compound, symmetry, theory, volume per atom [Å³/atom], expt.
YCuAl, P-62m, PET-MAD-S 1.6 (machine-learned potential), 19.2, -
Ca2MgAsSb, Cmc2_1, r2SCAN, 28.0, -
CuGaTe2, P3m1, PBEsol, 27.0, -
MnFePtNi3, P4mm, PBEsol, 11.8, -
Rb2Au2SeTe, Amm2, HSE06, 37.5, -
Ni2AgAl3, P3m1, r2SCAN, 13.8, -
ZrTa4Co, P4/mmm, PBEsol, 17.0, -
NbMoN, P3m1, MACE-MPA-0 (machine-learned potential), 12.7, -
CuAgPbTe3, P1, r2SCAN, 32.1, -
Fe4Si5Ge3, C2, SCAN, 15.0, -
CsTiSeS2, P-1, r2SCAN, 31.8, -
CaMgSn2P4O16, C2/m, r2SCAN+rVV10, 11.8, -
MgHf2Ni4Al, P-3m1, PBEsol, 14.4, -
Ta3MoW4B4, Amm2, PBEsol, 12.6, -
B19 TiPd, Pmma, PET-OMat-S (machine-learned potential), 15.7, TiPd (Pm-3m): volume 16.08 Å³/atom (diffraction)
BeFeSi, I4mm, r2SCAN, 9.5, -